compound & symmetry & case & functional & remark & result & lab value \\
\hline
Au6Ag2Ge (010) surface & Cmmm & 21.1 Å thick & r2SCAN meta-GGA & - & average distance from each atom to its closest neighbor 2.747 Å; distance between the top and bottom atomic planes of the slab 19.13 Å; shortest nearest-neighbor distance 2.691 Å & - \\
In2SeS & P-6m2 & P_Se, 25% P doping & rev-vdW-DF2 & - & calculated electronic gap between occupied and empty levels 0.000 eV & - \\
ScAgSe2 (10-10) surface & P-3m1 & 16.7 Å thick & HSE06 hybrid DFT & - & surface energy per unit area 0.52 J/m^2 & - \\
MgCd2ZnS4 & R3m & - & HSE06 hybrid DFT & - & ΔHf -1.01 eV atom⁻¹ & - \\
Na5Cl4Br (010) surface & C2/m & 4.0 Å thick & r2SCAN meta-GGA & - & surface energy per unit area 0.33 J/m^2 & - \\
TiNbCN & I41md & Sb_Nb, 1 out of 8 & r2SCAN meta-GGA & - & cell parameter a 4.392 Å; lattice parameter c 8.815 Å; ⟨dNN⟩ (dopant site, 6-fold coordination) 2.219 Å; change in average atomic volume 1.743 % & - \\
ScZn2 & P63/mmc & (10-10) surface, 4.5 Å film & r2SCAN meta-GGA & - & average distance from each atom to its closest neighbor 2.698 Å; distance between the top and bottom atomic planes of the slab 3.422 Å; shortest nearest-neighbor distance 2.518 Å & - \\
NaP & P212121 & - & HSE06 hybrid DFT & - & volume per atom 21.3 Å³ per atom & volume = 21.60 Å³/atom (diffraction) \\
Au2Cu8Ge (100) surface & C2/m & 12.6 Å thick & HSE06 hybrid DFT & - & E_vac − EF 4.71 eV & - \\
Fe3Ir & R-3m & - & SevenNet-l3i5 (machine-learned potential) & - & second-order elastic constant C44 59.63 GPa; ν_VRH 0.398; longitudinal sound velocity vl (polycrystalline) 4.926 km/s; polycrystalline transverse sound velocity 2.027 km/s; θD^el 299.4 K & - \\
InGa7Se6S2 & P3m1 & Cd_In, 1 out of 4 & HSE06+D3(BJ) & doubtful & net spin magnetic moment per cell 0.500 Bohr magnetons; largest on-site spin moment 0.127 Bohr magnetons & - \\
MoTlOCl4 & C2 & free-standing 2D crystal, 1-layer & r2SCAN+rVV10 & - & ionisation energy 6.54 eV & - \\
BaNiSnGe2 & I4mm & - & SevenNet-0 (machine-learned potential) & - & modulus of rigidity (Hill average) 17.30 GPa; E_Hill 47.38 GPa; second-order elastic constant C11 82.38 GPa; second-order elastic constant C12 54.62 GPa; second-order elastic constant C13 48.52 GPa; second-order elastic constant C33 76.96 GPa & - \\
BaTa2S6 & C2/m & - & r2SCAN meta-GGA & - & volume per atom 27.1 Å³ per atom & - \\
CuIrS2 & P21/m & - & PET-OMat-S (machine-learned potential) & - & ΔHf -0.29 eV atom⁻¹ & - \\
SrAuAg (110) surface & Pnma & 7.9 Å thick & HISS & - & E_vac − EF 3.25 eV & - \\
ScHfN2 & R-3m & V_Sc (q = 0), 28-atom cell, chemical potentials of the pure elements & HSE06 hybrid DFT & doubtful: it includes the strain energy of another functional's geometry & defect formation enthalpy ΔHf 3.61 eV & - \\
LaTi2O6 & I-42m & Sr substituting for La, 1 in 4 & LAK & - & average DOS within approximately ±0.4 eV of the Fermi level 0.475 states/eV per atom & - \\
MgZr3N & Pmmm & S_N, 1 out of 6 & MS0 & - & average DOS within approximately ±0.4 eV of the Fermi level 0.629 states/eV per atom & - \\
NiAl3 & Pmmm & neutral Ni-on-Al antisite (next to 10 Al and 2 Ni), 32-atom cell, Ni-rich & r2SCAN meta-GGA & doubtful & defect formation enthalpy ΔHf -1.70 eV & - \\
Sr2PdCu4Sb3 & C222 & Ga_Sb (4-fold site), 1 out of 9 & DFT (PBEsol) & - & substitutional energy 0.55 eV & - \\
CdZnS2 & Pmn21 & - & MGGAC & - & calculated band gap 2.55 eV & - \\
Pd3CuO & Pm-3m & - & HSE06 hybrid DFT & - & calculated band gap 0.00 eV & - \\
Sc6Bi3Te2S & C2/m & - & HSE06 hybrid DFT & - & volume per atom 24.6 Å³ per atom & - \\